Simulation summary

At the GGA-PBE level, hexagonal Co5Cu [P-6m2] (-3% biaxial strain parallel to (0001)) shows a magnetic moment per atom of 1.31 μB per atom.
At the GGA-PBE level, orthorhombic FeCo9 [Amm2] (at 3 gigapascals) shows a magnetic moment per atom of 1.68 μB per atom.
At the PBE+rVV10L level, NiAs-type chromium antimonide [P6_3/mmc] shows a magnetic moment per atom of 1.41 μB per atom.
According to PBE+U, orthorhombic Ca3Mn2O5 [Immm] has a magnetic moment per atom of 0.83 μB per atom.
According to GGA-PBEsol, PdFe2 [Fmmm] has a magnetic moment per atom of 1.97 μB per atom.
At the LDA level, Pd2CoNi [P-6m2] shows a magnetic moment per atom of 0.80 μB per atom.
At the GGA-PBE level, cubic Ni4TiGeO8 [F-43m] (+1.5% biaxial strain parallel to (111)) shows a magnetic moment per atom of 0.57 μB per atom.
At the LDA level, CoAl [R-3m] (+1.5% uniaxial strain along [11-20]) shows a magnetic moment per atom of 0.25 μB per atom.
At the rev-vdW-DF2 level, monoclinic MoSn2Se6 [C2/m] (in the MoSn2S6 lattice) shows a magnetic moment per atom of 0.05 μB per atom.
According to LAK, trigonal Mo3ReS5Se3 [P3m1] has a magnetic moment per atom of 0.08 μB per atom.
According to SCAN, rhombohedral Fe2BiAsO6 [R3] (FM spin arrangement) has a magnetic moment per atom of 0.60 μB per atom.
At the GGA-PBEsol level, orthorhombic MnNiSSe [Pmc2_1] shows a magnetic moment per atom of 0.75 μB per atom.
At the vdW-DF-cx level, monoclinic manganese(II) chloride [C2/m] shows a magnetic moment per atom of 0.00 μB per atom.
According to GGA-PBE, rhombohedral LaYTi2O6 [R32] (at 8 gigapascals) has a magnetic moment per atom of 0.19 μB per atom.
At the GGA-PBE level, MnCrGe2 [Fm-3m] shows a magnetic moment per atom of 0.70 μB per atom.
According to r²SCAN, L12 MnPt3 [Pm-3m] (at 3 GPa) has a magnetic moment per atom of 1.15 μB per atom. Measurements on MnPt3 (Pm-3m) at ambient pressure find a saturation moment per atom of 1.01 μB.